Simulation summary

When La₂CaSnO₆ (R3̄, no. 148) is calculated with PET-OMAD-S (machine-learned potential), the elastic stiffness coefficient c44 is 54.50 GPa, the ν_H is 0.285, the longitudinal wave velocity of the polycrystalline aggregate is 5.652 km/s, the transverse acoustic velocity v_T in polycrystalline form is 3.100 km/s and the Debye temperature from elastic constants is 421.5 K.
We ran HSE06 hybrid DFT on Pt₂Pd₃ (I4/mmm, no. 139) ((110) plane strained biaxially by +1.5%, remaining dimensions unchanged) and found that its electronic density of states near the Fermi level (within about 0.2 eV) is 1.370 states/eV per atom, its strain-induced change in total energy is 8.580 meV per atom and its average in-plane stress (tensile positive) is 5.890 GPa.
We ran DFT (PBEsol) on Hf₃ScAg₄ (I4mm, no. 107) and found that its bulk modulus is 119 GPa.
In the lab, Bi2O2Se (I4/mmm) at ambient pressure shows a volume of 18.49 Å³/atom (diffraction). We ran PET-OMAD-S (machine-learned potential) on bismuth oxyselenide (Bi₂O₂Se) (I4/mmm, no. 139) (at 10 GPa) and found that its average volume per atom is 16.5 Å³ per atom.
We ran DFT (PBEsol) on ScTi (P3̄m1, no. 164) (4/4 superlattice) and found that its average volume per atom is 19.9 Å³ per atom.
When TaMo₃ (Fm3̄m, no. 225) is calculated with DFT (PBEsol), the average volume per atom is 15.8 Å³ per atom.
When VCr₇ (I4/mmm, no. 139) is calculated with AM05, the average volume per atom is 11.3 Å³ per atom.
When TaPd₂ (Cmcm, no. 63) is calculated with HSE06 hybrid DFT (remark: doubtful), the electronic density of states near the Fermi level (within about 0.2 eV) is 0.322 states/eV per atom.
We ran DFT (PBEsol) on ScVB₄ (P6/mmm, no. 191) and found that its bulk modulus is 244 GPa.
When RbBaHgBi (F-43m) is calculated with r2SCAN meta-GGA, the conduction-band effective mass is 0.19 m_e.
We ran HSE06 hybrid DFT on Sr₂Ca₂Bi₂S (I4/mmm, no. 139) (-3% uniaxial deformation along [001]) and found that its unit cell dimension a is 5.252 Å, its lattice parameter c is 16.89 Å, its crystallographic density D_x is 5.027 g/cm³, its mean nearest-neighbour (NN) spacing is 2.908 Å, its shortest Bi–neighbor distance in the first coordination shell is 3.290 Å and its longest Bi bond length in the first coordination shell is 3.787 Å.
When Zn₄As₂IBr (I4̄, no. 82) ((100) plane strained biaxially by +1.6%, remaining dimensions unchanged) is calculated with DFT (PBEsol), the lowest zone-center optical phonon frequency (negative if imaginary) is 30.88 cm^-1.
We ran MACE-MPA-0 (machine-learned potential) on KTlGe (P-6m2) and found that its G_H is 9.02 GPa, its VRH-averaged elastic modulus E is 23.21 GPa, its elastic stiffness coefficient c11 is 42.58 GPa, its elastic stiffness coefficient c12 is 23.26 GPa, its elastic stiffness coefficient c13 is 6.56 GPa and its elastic stiffness coefficient c33 is 21.84 GPa.
When Ge₂Sn₃ (R3m, no. 160) ((0001) in-plane biaxial strain of +3%) is calculated with PET-OMAD-S (machine-learned potential) (remark: without LO-TO splitting), the highest Γ-point phonon frequency is 213 cm^-1.
We ran DFT (PBEsol) on CaSb2O6 (C2/m) and found that its Sb-site bond length averaged over the 5 nearest neighbours is 1.989 Å.
We ran DFT-LDA on CdHgZn₂S₄ (R3m, no. 160) and found that its theoretical min. direct gap is 0.510 eV.